DFT results

Crystal  Space group  Case  Method  Remark  Result  measured
MgSnZn2O4  P3m1  -  MACE-MPA-0 (machine-learned potential)  doubtful: the cell is unstable against strain in DFT  elastic stiffness coefficient c11 135.4 GPa; elastic stiffness coefficient c12 69.14 GPa; elastic stiffness coefficient c13 50.84 GPa; elastic stiffness coefficient c33 133.7 GPa; elastic stiffness coefficient c44 -39.25 GPa  -
Ga3NSb2  I-4m2  -  MACE-MPA-0 (machine-learned potential)  doubtful: it relaxed to a cell whose proportions differ from the given one's by over 8%  elastic stiffness coefficient c11 58.79 GPa; elastic stiffness coefficient c12 63.10 GPa; elastic stiffness coefficient c13 54.20 GPa; elastic stiffness coefficient c33 93.83 GPa; elastic stiffness coefficient c44 26.40 GPa  -
B2 ZrIr  -  -  rVV10  doubtful: the cell is unstable against strain in DFT  elastic stiffness coefficient c11 168.2 GPa; elastic stiffness coefficient c12 191.6 GPa; elastic stiffness coefficient c44 56.42 GPa  -
HfMo3N4  P4/mmm  -  MACE-MPA-0 (machine-learned potential)  -  elastic stiffness coefficient c11 357.1 GPa; elastic stiffness coefficient c12 331.1 GPa; elastic stiffness coefficient c13 214.1 GPa; elastic stiffness coefficient c33 529.8 GPa; elastic stiffness coefficient c44 -1128 GPa  -
AsGa2AlN4  P-42m  -  SevenNet-l3i5 (machine-learned potential)  -  elastic stiffness coefficient c11 200.2 GPa; elastic stiffness coefficient c12 124.9 GPa; elastic stiffness coefficient c13 126.7 GPa; elastic stiffness coefficient c33 205.3 GPa; elastic stiffness coefficient c44 -139.6 GPa  -
TiAg  Pm-3m  on the lattice of MgAg  SevenNet-l3i5 (machine-learned potential)  -  elastic stiffness coefficient c11 69.79 GPa; elastic stiffness coefficient c12 90.72 GPa; elastic stiffness coefficient c44 44.64 GPa  -
KScNb2O6  P4/mmm  -  MACE-MPA-0 (machine-learned potential)  -  elastic stiffness coefficient c11 327.7 GPa; elastic stiffness coefficient c12 106.6 GPa; elastic stiffness coefficient c13 94.67 GPa; elastic stiffness coefficient c33 376.2 GPa; elastic stiffness coefficient c44 -163.1 GPa  -
TiSiCSn  P3m1  -  PET-OMat-S (machine-learned potential)  -  elastic stiffness coefficient c11 106.9 GPa; elastic stiffness coefficient c12 48.38 GPa; elastic stiffness coefficient c13 61.51 GPa; elastic stiffness coefficient c33 239.9 GPa; elastic stiffness coefficient c44 -83.84 GPa  -
NiAgSi4  P4/mmm  -  SevenNet-0 (machine-learned potential)  -  elastic stiffness coefficient c11 90.35 GPa; elastic stiffness coefficient c12 49.00 GPa; elastic stiffness coefficient c13 51.92 GPa; elastic stiffness coefficient c33 83.00 GPa; elastic stiffness coefficient c44 -41.77 GPa  -
TiO2  P42/nmc  -  PET-OMAD-S (machine-learned potential)  doubtful: the cell is unstable against strain in DFT  elastic stiffness coefficient c11 292.4 GPa; elastic stiffness coefficient c12 321.8 GPa; elastic stiffness coefficient c13 66.69 GPa; elastic stiffness coefficient c33 193.0 GPa; elastic stiffness coefficient c44 -169.5 GPa  -
CsCl-type CoSi  Pm-3m  on the lattice of CoAl  LDA  -  elastic stiffness coefficient c11 188.8 GPa; elastic stiffness coefficient c12 165.8 GPa; elastic stiffness coefficient c44 50.63 GPa; isotropic Poisson ratio (VRH) 0.423  -
Pt  Fm-3m  -  GFN1-xTB (tight binding)  -  elastic stiffness coefficient c11 196.4 GPa; elastic stiffness coefficient c12 191.8 GPa; elastic stiffness coefficient c44 -23.25 GPa  C11 = 348.7 GPa (single crystal, 300 K, inelastic X-ray scattering), C12 = 251 GPa (cubic, single crystal, 298 K), C44 = 76.5 GPa (fcc)
BiAlSb2  P-4m2  -  PBEsol  doubtful: the cell is unstable against strain in DFT  elastic stiffness coefficient c11 51.43 GPa; elastic stiffness coefficient c12 28.39 GPa; elastic stiffness coefficient c13 38.68 GPa; elastic stiffness coefficient c33 64.97 GPa; elastic stiffness coefficient c44 -20.91 GPa  -
W2CSi  R-3m  -  PET-OMAD-S (machine-learned potential)  -  elastic stiffness coefficient c11 288.1 GPa; elastic stiffness coefficient c12 269.0 GPa; elastic stiffness coefficient c13 201.2 GPa; elastic stiffness coefficient c33 507.1 GPa; elastic stiffness coefficient c44 -5.84 GPa  -
Ga2TeS  R-3m  -  PET-OMat-S (machine-learned potential)  -  elastic stiffness coefficient c11 66.81 GPa; elastic stiffness coefficient c12 42.18 GPa; elastic stiffness coefficient c13 43.71 GPa; elastic stiffness coefficient c33 68.88 GPa; elastic stiffness coefficient c44 9.94 GPa  -
B2 RuNb  Pm-3m  -  PET-OMat-S (machine-learned potential)  doubtful: the cell is unstable against strain in DFT  elastic stiffness coefficient c11 200.8 GPa; elastic stiffness coefficient c12 236.7 GPa; elastic stiffness coefficient c44 57.11 GPa  -
SrSnO2  P4mm  on the lattice of BaSnO2  PBEsol  -  elastic stiffness coefficient c11 63.07 GPa; elastic stiffness coefficient c12 72.65 GPa; elastic stiffness coefficient c13 22.03 GPa; elastic stiffness coefficient c33 12.88 GPa; elastic stiffness coefficient c44 12.83 GPa  -
Na3LiS4  P-3m1  -  PBEsol  doubtful: the cell is unstable against strain in DFT  elastic stiffness coefficient c11 55.97 GPa; elastic stiffness coefficient c12 28.98 GPa; elastic stiffness coefficient c13 9.40 GPa; elastic stiffness coefficient c33 57.55 GPa; elastic stiffness coefficient c44 -9.67 GPa  -
BeLa2Sb2Te  P-6m2  -  PBE  doubtful: the cell is unstable against strain in DFT  elastic stiffness coefficient c11 42.11 GPa; elastic stiffness coefficient c12 24.13 GPa; elastic stiffness coefficient c13 29.10 GPa; elastic stiffness coefficient c33 77.52 GPa; elastic stiffness coefficient c44 -6.94 GPa  -
HfMo2N3  P-3m1  -  SevenNet-0 (machine-learned potential)  doubtful: it relaxed to a cell whose proportions differ from the given one's by over 8%  elastic stiffness coefficient c11 267.2 GPa; elastic stiffness coefficient c12 270.2 GPa; elastic stiffness coefficient c13 240.8 GPa; elastic stiffness coefficient c33 290.1 GPa; elastic stiffness coefficient c44 63.79 GPa  -
K4LiF5  R-3m  -  SevenNet-0 (machine-learned potential)  -  elastic stiffness coefficient c11 24.24 GPa; elastic stiffness coefficient c12 45.97 GPa; elastic stiffness coefficient c13 22.15 GPa; elastic stiffness coefficient c33 60.02 GPa; elastic stiffness coefficient c44 18.03 GPa  -
Ni  I4/mmm  -  LDA  doubtful: the cell is unstable against strain in DFT  elastic stiffness coefficient c11 204.5 GPa; elastic stiffness coefficient c12 296.9 GPa; elastic stiffness coefficient c13 212.1 GPa; elastic stiffness coefficient c33 353.3 GPa; elastic stiffness coefficient c44 157.1 GPa  -
RuMg  P4/mmm  -  WC  doubtful: the cell is unstable against strain in DFT  elastic stiffness coefficient c11 154.3 GPa; elastic stiffness coefficient c12 168.1 GPa; elastic stiffness coefficient c13 93.44 GPa; elastic stiffness coefficient c33 204.9 GPa; elastic stiffness coefficient c44 68.52 GPa  -
PdCu2Sn  P-6m2  -  PET-OMat-S (machine-learned potential)  -  elastic stiffness coefficient c11 97.24 GPa; elastic stiffness coefficient c12 128.0 GPa; elastic stiffness coefficient c13 81.67 GPa; elastic stiffness coefficient c33 148.1 GPa; elastic stiffness coefficient c44 28.47 GPa  -
Na2O  Pn-3m  -  PBE  -  elastic stiffness coefficient c11 25.83 GPa; elastic stiffness coefficient c12 31.09 GPa; elastic stiffness coefficient c44 14.12 GPa  -
AgIn  Pm-3m  on the lattice of AgCd  PET-OMAD-S (machine-learned potential)  -  elastic stiffness coefficient c11 98.02 GPa; elastic stiffness coefficient c12 117.3 GPa; elastic stiffness coefficient c44 14.90 GPa  -
Sr2NdIn  Fm-3m  -  PET-OMat-S (machine-learned potential)  -  elastic stiffness coefficient c11 13.43 GPa; elastic stiffness coefficient c12 25.28 GPa; elastic stiffness coefficient c44 18.83 GPa  -
Na2CdSe2O6  R-3m  -  MACE-MPA-0 (machine-learned potential)  -  elastic stiffness coefficient c11 72.90 GPa; elastic stiffness coefficient c12 45.51 GPa; elastic stiffness coefficient c13 10.75 GPa; elastic stiffness coefficient c33 45.86 GPa; elastic stiffness coefficient c44 -47.36 GPa  -
La2Ag4SnGa  R-3m  -  PET-MAD-S 1.6 (machine-learned potential)  -  elastic stiffness coefficient c11 63.55 GPa; elastic stiffness coefficient c12 73.20 GPa; elastic stiffness coefficient c13 58.37 GPa; elastic stiffness coefficient c33 91.89 GPa; elastic stiffness coefficient c44 -0.41 GPa  -
cubic Laves phase ThMg2  -  -  PET-OMat-S (machine-learned potential)  -  elastic stiffness coefficient c11 86.43 GPa; elastic stiffness coefficient c12 28.24 GPa; elastic stiffness coefficient c44 -15.01 GPa  -
PtIr3Si4  P4mm  -  PET-OMat-S (machine-learned potential)  -  elastic stiffness coefficient c11 196.7 GPa; elastic stiffness coefficient c12 248.0 GPa; elastic stiffness coefficient c13 153.9 GPa; elastic stiffness coefficient c33 310.2 GPa; elastic stiffness coefficient c44 90.82 GPa  -
Ge3Hf3N8  R3  -  PET-OMAD-S (machine-learned potential)  -  elastic stiffness coefficient c11 194.5 GPa; elastic stiffness coefficient c12 105.2 GPa; elastic stiffness coefficient c13 121.7 GPa; elastic stiffness coefficient c33 276.3 GPa; elastic stiffness coefficient c44 39.16 GPa  -